DFT results

compound; space group; system; functional; remark; result; experiment
Pb2ZnO2Cl2; C2/m; +3% biaxial strain in the (001) plane, other dimensions held; r2SCAN+rVV10; -; calculated smallest direct gap 2.921 eV; -
InSnAs; #107; -; SCAN+rVV10; -; energy of formation 0.1 eV per atom; -
SC16 GaAs; #205; under uniaxial strain of -1.5% in the [111] direction; rSCAN; -; volume 21 Å³ per atom; unstrained GaAs (F-43m): volume 22.59 Å³/atom (diffraction)
AlSbSe; P21/m; on the lattice of AlAsSe; r2SCAN+D3(BJ); -; "shear modulus (Hill average) 12.41 GPa; Young's modulus (Hill average) 33.16 GPa; Poisson's ratio (Hill average) 0.336"; -
KIrS2; #164; -; LDA; -; elastic Debye temperature 327.7 K; -
FeIrNi6; #123; -; PET-OMat-S (machine-learned potential); -; bulk modulus 194 GPa; -
Co7Ag; #187; under uniaxial strain of +2.4% in the [11-20] direction, other dimensions fixed; GGA-PBEsol; -; net moment 1.4 μB per atom; -
O; #139; at 4 GPa, starting from the Fmmm structure; r2SCAN-L; doubtful: the cell's symmetry or starting geometry may have kept it from a lower structure; "density of states within about 0.2 eV of the Fermi level 0.379 states/eV per atom; mean Fermi velocity 5.640 10⁵ m/s; enthalpy relative to the I4/mmm structure 0.000 meV/atom"; -